Compound, Space group, Case, lab value, Method, Atomic volume [Å³/atom]
Cl2N2NbSb, R3m, -, -, r2SCAN+rVV10, 17.6
Si4TiWZr2, Pm, -0.8% uniaxial strain parallel to [100], -, DFT (LDA), 15.3
C3NTi4, Pm-3m, +1.5% uniaxial strain parallel to [001], -, PET-MAD-S 1.6 (machine-learned potential), 10.1
3R-copper indium oxide, -, biaxially strained by +2.25% in the (11-20) plane, unstrained CuInO2 (R-3m): volume = 13.60 Å³/atom (diffraction), PET-OMAD-S (machine-learned potential), 14.0
Ge2BiGaTe5, P3m1, -3% biaxial strain in the (0001) plane, -, rev-vdW-DF2, 28.1
ordered In0.5Ga0.5As0.5Sb0.5, Pmm2, at p = 2 GPa, -, DFT (PBE), 23.1
AlSi2Y2, Immm, biaxially strained by -0.75% in the (001) plane, unstrained AlSi2Y2 (Immm): volume = 20.17 Å³/atom (diffraction), DFT (PBEsol), 19.6
Cu2AlGaO4, P-3m1, -, -, DFT (r2SCAN), 10.5
K2AgF4, I4/mmm, -0.75% biaxial strain in the (110) plane, "unstrained K2AgF4 (Cmce): volume = 17.95 Å³/atom (200 K, diffraction)", vdW-DF-C09, 17.1
TiVCo2Si2, P21/m, -1% biaxial strain in the (001) plane, -, DFT (LDA), 11.7
β-quartz silica, -, +1.5% uniaxial strain parallel to [1-100], unstrained SiO2 (P6222): volume = 13.23 Å³/atom (diffraction), CHGNet 0.3.0 (machine-learned potential), 14.1
Ga2InSb3, Imm2, biaxially strained by -2% in the (001) plane, -, PET-MAD-S 1.6 (machine-learned potential), 30.2
C5Mo4Ti4, Cm, biaxially strained by +2% in the (010) plane, -, DFT (r2SCAN), 12.3
O2SnTi, R-3m, -, -, DFT (PBEsol), 16.6
Co3Ni2Si10, C2/m, -3% biaxial strain in the (001) plane, -, DFT (PBEsol), 12.2
copper(II) selenide (CuSe), P63mc, -, CuSe (P63/mmc): volume = 19.31 Å³/atom (diffraction), DFT (PBE), 21.0
WReS4, P-6m2, at 1 GPa, -, rev-vdW-DF2, 17.4
GaNaTe2, I4/mcm, -, -, PET-OMAD-S+D3(BJ) (machine-learned potential), 25.4
CaO6SnZr2, P4/mmm, -, -, DFT (PBEsol), 13.9
hexagonal vanadium diboride, -, biaxially strained by -2% in the (0001) plane, unstrained VB2 (P6/mmm): volume = 7.82 Å³/atom (diffraction), DFT (r2SCAN), 7.5
BNbRu, P-62m, -, -, DFT (PBE), 12.3
ordered CdS0.25Se0.25Te0.5, Pm, biaxially strained by +3% in the (001) plane, -, DFT (PBEsol), 30.9
InGaScAlO6, R3, -1.5% uniaxial strain along [0001], -, MACE-MPA-0 (machine-learned potential), 10.8
dhcp silver, -, -, volume = 18.04 Å³/atom (diffraction), rev-vdW-DF2, 17.5